Computed values

According to PET-MAD-S 1.6 (machine-learned potential), ordered Zn2S0.5Se0.5Po [I-42m, No. 121] has a volume of 26 Å³ per atom. At the LDA (VWN) level, the (010) surface of MgZn4O5 [Immm] (6.4 Å film) (remark: doubtful: it includes the strain energy of another functional's geometry) shows a surface energy of 1.0 J/m². At the HSE03 level, SrMn2SiGe [Cmcm] shows a magnetic moment of 1.6 μB per atom. According to r²SCAN+SOC, a Si_Ge center in TaGe [P213, No. 198] (1 out of 16) has a density of states within about 0.4 eV of the Fermi level of 0.335 states/eV per atom. According to DFT (PBEsol), a neutral S_i center in ZnCd2S3 [Pmn21, No. 31] (24-atom cell, μ_i = μ_i(pure element)) has a formation energy of 1.6 eV. At the optPBE-vdW level, the (100) facet of Mo5NbTi [Fmm2, No. 42] (d_slab = 7.9 Å) shows a density of states within about 0.2 eV of the Fermi level of 1.122 states/eV per atom. At the rVV10 level, an In_W center (site 2 of 3) in W3Se2Te4 [P3m1, No. 156] (1 out of 12) shows a theoretical gap between filled and empty levels of 0.000 eV. At the DFT (PBEsol) level, an Au_Hg center (site 3 of 3) in Hg3Cd3MgS7 [Cm, No. 8] (with 16.7% gold) (remark: doubtful: this method may have relaxed the cell to another structure than the given one) shows a theoretical widest gap near the Fermi level of 0.244 eV. At the DFT (PBEsol) level, the (110) facet of Ga6ZnCa2 [C2/m, No. 12] (d_slab = 5.0 Å) shows a work function of 2.8 eV. At the r²SCAN+SOC level, a neutral V_Zr center (17-fold site) in Sn3Zr5C [P63/mcm, No. 193] (36-atom cell, μ_i = μ_i(pure element)) (remark: doubtful: it includes the strain energy of another functional's geometry) shows a formation energy of 4.1 eV. At the PBEsol+DMFT level, TaTcIrAl [F-43m] shows a theoretical band gap of 0.0 eV. At the LDA (VWN) level, a neutral V_Mn center (4-fold site) in Mn3B2 [P4/mbm, No. 127] (40-atom supercell) shows a density of states within about 0.4 eV of the Fermi level of 0.987 states/eV per atom, a spin polarisation near the Fermi level of 29.19 %, a net spin moment of the cell of 27.95 μB and a largest spin moment on one atom of 1.326 μB. According to HSE06 hybrid DFT, a vanadium dopant on a tungsten site in MoWTaP3 [R3, No. 146] (1 out of 4) has a substitution energy of -1.0 eV. At the HSE06 hybrid DFT level, the (0001) facet of La2O3 (lanthanum oxide) [R-3c, No. 167] (d_slab = 7.7 Å) shows a theoretical band gap of 3.3 eV. Experimentally, bulk La2O3 (P-3m1) has a band gap of 5.5 eV (optical edge). At the r²SCAN+SOC level, CuAu [Pm-3m, No. 221] shows a density of states within about 0.4 eV of the Fermi level of 0.271 states/eV per atom. At the DFT (PBEsol) level, a neutral P_In center (site 4 of 6) in ordered In0.75Al0.25P0.875Sb0.125 [R3m, No. 160] (48-atom cell, μ_i = μ_i(pure element)) shows a formation energy of 0.7 eV. At the rev-vdW-DF2 level, Ag2CsBrCl2 [Cmcm, No. 63] shows a hole mass (harmonic mean over directions) of 1.459 m_e. According to DFT (PBEsol), the (11-20) facet of PtY2Te [R3m, No. 160] (d_slab = 10.3 Å) has a work function of 3.4 eV. At the vdW-DF3-opt1 level, In substituting for Ir in Y2Ir2O7 [Fd-3m] (1 in 8) (remark: doubtful: it includes the strain energy of another functional's geometry) shows a substitution energy of -1.3 eV. At the AM05 level, the (100) facet of Al2Ni3Co2 [C2/m, No. 12] (d_slab = 7.5 Å) shows a work function of 4.1 eV. According to r2SCAN meta-GGA, the (11-20) facet of PdSrSb [P-6m2, No. 187] (d_slab = 9.1 Å) has a surface energy of 0.9 J/m². According to DFT (PBEsol), the (100) surface of Rb4OBr2 [I4/mmm] (8.1 Å film) has a surface energy of 0.2 J/m². At the HSEsol level, AlGa2Sb3 [Cmc21, No. 36] shows a theoretical band gap of 0.9 eV. At the r2SCAN meta-GGA level, CrMoNb6 [I4/mmm, No. 139] shows a bulk modulus of 192 GPa. According to DFT (PBEsol), the (10-10) facet of Sc2AsS [R-3m, No. 166] (d_slab = 10.8 Å) has a work function of 3.8 eV. At the DFT (PBEsol) level, a neutral O_i center in Fe3LaGe2 [P63/mmc, No. 194] (36-atom supercell) (remark: doubtful: the cell isn't fully relaxed) shows a density of states within about 0.4 eV of the Fermi level of 0.818 states/eV per atom, a spin polarisation near the Fermi level of -22.78 %, a net spin moment of the cell of 29.11 μB and a largest spin moment on one atom of 2.474 μB. At the DFT (PBEsol) level, SnCoRuMn [F-43m, No. 216] shows a magnetic moment of 1.0 μB per atom. According to HSE06 hybrid DFT, the (11-20) facet of Nb2CN [P-6m2, No. 187] (d_slab = 4.5 Å) has a theoretical band gap of 0.0 eV. According to DFT-LDA, the (110) facet of AuSrAs [I41md, No. 109] (d_slab = 7.7 Å) has an electron affinity of 3.8 eV. According to PET-OMat-S (machine-learned potential), LaGd5PtMg2 [Amm2] has a shear modulus (Hill average) of 16.75 GPa, a Young's modulus (Hill average) of 43.73 GPa, a highest zone-centre vibration of the computed cell of 195.9 cm⁻¹, a Poisson's ratio (Hill average) of 0.306, a longitudinal speed of sound in a polycrystal of 2.880 km/s and a transverse speed of sound in a polycrystal of 1.524 km/s. According to sX-LDA, the (100) surface of NaLiTe [P4/nmm] (13.4 Å film) has a theoretical smallest direct gap of 2.302 eV. At the HSE03 level, a 2D sheet of Nb3S4 [P-3m1, No. 164] (number of layers: 1) shows a density of states within about 0.2 eV of the Fermi level of 0.251 states/eV per atom.